lanthanum oxyselenide in P-3m1, trigonal, temperature: 300
functional: DFT (r2SCAN)
c-axis lattice thermal conductivity at room temperature from the Boltzmann transport equation with r2SCAN: 8.55 W/m·K

TaNb2WS8 in Imm2, orthorhombic
functional: DFT (r2SCAN)
minimum plasma frequency over polarization directions: 0.51 eV
ratio of the two largest principal plasma energies (smaller/larger): 0.89
solar absorptivity of a planar surface: 69 %
visible light transmission (VLT) at 10 nm film thickness: 64 %
quasi-static Q_LSPR (−ε1/ε2) at 633 nm: 0.00
633 nm reflectivity: 25 %

La2Rh6B(331) in Fm-3m, cubic
functional: DFT (r2SCAN)
electron work function: 3.62 eV

AgZnGaSe3 in C2221, orthorhombic, temperature: 300
functional: DFT (r2SCAN)
c-axis lattice thermal conductivity at room temperature from the Boltzmann transport equation with r2SCAN: 1.80 W/m·K

Ca2Pb3Bi3 in Pmmm, orthorhombic
functional: Meep, on r2SCAN
wire grid polarizer contrast ratio at 365 nm: 21.9 dB
pass-axis transmittance of the wire grid at 365 nm: 68 %

AgInS2 in P-4m2
functional: perturbation theory (r2SCAN)
ion-clamped dielectric constant passed to AMSET: 6.7

LuNiSn4 in Cmmm
functional: DFT (r2SCAN)
ΔHf: -0.27 eV per atom

SiTeS in P21/c
functional: AMSET without the carriers' screening of phonons (r2SCAN's bands fitted to HSE06's, with spin-orbit coupling)
p-type Seebeck coefficient S (10¹⁹ cm⁻³, 600 K, AMSET): 554 uV/K
intrinsic hole–polar-phonon scattering rate at 600 K: 171.1 per ps
fraction of hole scattering due to polar phonons in the pure crystal at 600 K: 62 %

Nb3Se2 in I4/mmm, tetragonal
functional: DFT (r2SCAN)
shear elastic modulus: 36 GPa
tensile modulus: 89 GPa

tetragonal germania
functional: hybrid DFT (HSE06)
calculated minimum vertical gap between the valence and conduction bands: 3.82 eV
crystal density: 6.25 g cm⁻³
energy relative to competing phases: -457 meV per atom
expt.: band gap 4.68 eV (rutile, 10 K, optical absorption), density 6.24 g/cm³ (tetragonal)

chalcopyrite copper gallium telluride, temperature: 300
functional: DFT-PBEsol
largest eigenvalue of the κl tensor at room temperature (Peierls–Boltzmann equation, DFT-PBEsol): 12.93 W/m·K
PBEsol-BTE mean phonon thermal conductivity at room temperature neglecting phonon-isotope scattering: 13.21 W/m·K
τ_4ph⁻¹/τ_tot⁻¹ of heat-carrying modes (300 K, BTE, PBEsol): 17.2 %
phonon mean free path at 50% cumulative lattice thermal conductivity at room temperature (BTE, PBEsol): 186.3 nm
phonon thermal conductivity in the a direction at room temperature from the BTE with PBEsol force constants: 12.93 W/m·K
b-axis lattice thermal conductivity κ_lat at room temperature (PBEsol, phonon BTE): 12.93 W/m·K
expt.: thermal conductivity 8 W/(m K) (polycrystal, 295 K, laser flash with Dulong-Petit heat capacity)

Ti6C3O2 in C2/m, monoclinic
functional: phonons alone in r2SCAN, at 300 K
electron mean free path λ at room temperature (r2SCAN): 8.1 nm

MgCd3S4 in P-43m
functional: DFT (r2SCAN)
magnetic moment: 0.00 Bohr magnetons per atom

Ca2TiSnSi2O10 in P-1, element: Ca
functional: r2SCAN, harmonic
lowest optical phonon frequency ω_opt(Γ) in r2SCAN (< 0 if imaginary): 73 cm-1
ω_max(Γ) (r2SCAN, no LO-TO splitting): 976 cm-1
r2SCAN frequency of the softest cell-doubling mode (imaginary shown as negative): 49 cm-1
wavenumber of the largest imaginary mode at the r²SCAN level (written as negative, 0 if absent): 0 cm-1
upper limit of the r2SCAN phonon spectrum: 1026 cm-1
average phonon frequency ⟨ω⟩ calculated with r2SCAN: 432 cm-1

Ag3TiTe4 in P-43m, cubic
functional: Meep, on r2SCAN+rVV10
wire grid polariser extinction ratio (ER) at 365 nm: 16.6 dB
optical transmittance of the wire grid at a wavelength of 365 nm: 69 %

Ti4GeC3 in P63/mmc
functional: DFT (r2SCAN)
ratio of the two largest principal plasma energies (smaller/larger): 1
solar absorptivity of a planar surface: 46 %
visible light transmission (VLT) at 10 nm film thickness: 23 %
quasi-static Q_LSPR (−ε1/ε2) at 633 nm: 0.00
633 nm reflectivity: 55 %
difference in reflectivity between polarization directions at a wavelength of 633 nm: 2 points